Simulation summary

Sr<sub>5</sub>N<sub>2</sub>Se<sub>2</sub> (C2/m, no. 12), +1.5% biaxial strain in the (001) plane
functional: r2SCAN meta-GGA
average volume per atom: 27 Å3/atom

ScIr<sub>2</sub>Cd (Fm-3m, no. 225)
functional: r2SCAN meta-GGA
average volume per atom: 17 Å3/atom

LuScSb (I4/mmm, no. 139)
functional: r2SCAN meta-GGA
average volume per atom: 24 Å3/atom

MnIrCoAl (P4/nmm, no. 129), +2.4% uniaxial strain along [001]
functional: PET-OMat-S (machine-learned potential)
average volume per atom: 13 Å3/atom

Ba<sub>2</sub>MnO<sub>3</sub> (P-3m1, no. 164), at 16 GPa
functional: rigid-ion Morse (force field)
average volume per atom: 15 Å3/atom
experimental value: Ba2MnO3 (Cc) at ambient pressure: volume = 17.88 Å³/atom (diffraction)

Sn<sub>3</sub>PdNi<sub>12</sub> (P4/mmm, no. 123)
functional: MACE-MPA-0 (machine-learned potential)
average volume per atom: 13 Å3/atom

tetragonal SrSnO<sub>3</sub>, -1.5% biaxial strain in the (001) plane
functional: HSE06 hybrid DFT
average volume per atom: 13 Å3/atom
experimental value: unstrained SrSnO3 (Pnma): volume = 13.13 Å³/atom (diffraction)

Rb<sub>2</sub>SrSn<sub>2</sub>S<sub>4</sub> (C2/m, no. 12), -1% biaxial strain in the (001) plane
functional: HSE06 hybrid DFT
average volume per atom: 31 Å3/atom

C18H14O2Se2 (P-1), at 1 GPa
functional: rVV10
average volume per atom: 10 Å3/atom

NaLi<sub>2</sub>AcP<sub>2</sub> (P-3m1, no. 164)
functional: B1WC
average volume per atom: 20 Å3/atom

NaBa<sub>2</sub>Sr<sub>2</sub>B<sub>3</sub>N<sub>6</sub> (Fmmm, no. 69)
functional: DFT (PBEsol)
average volume per atom: 16 Å3/atom

Mo6Ni7 (R-3m), +2% uniaxial strain along [1-100]
functional: r2SCAN meta-GGA
average volume per atom: 13 Å3/atom

Sr2HfSnSe6 (P4mm)
functional: r2SCAN meta-GGA
average volume per atom: 29 Å3/atom

BaSrNH (Cm, no. 8), +2% biaxial strain in the (010) plane
functional: PET-MAD-S 1.6+D3(BJ) (machine-learned potential)
average volume per atom: 21 Å3/atom

C8H26Al2N4 (P-1), +1% biaxial strain in the (001) plane
functional: HSE06+D3
average volume per atom: 8 Å3/atom

BiSbTe<sub>3</sub> (Cc, no. 9)
functional: DFT-LDA
average volume per atom: 32 Å3/atom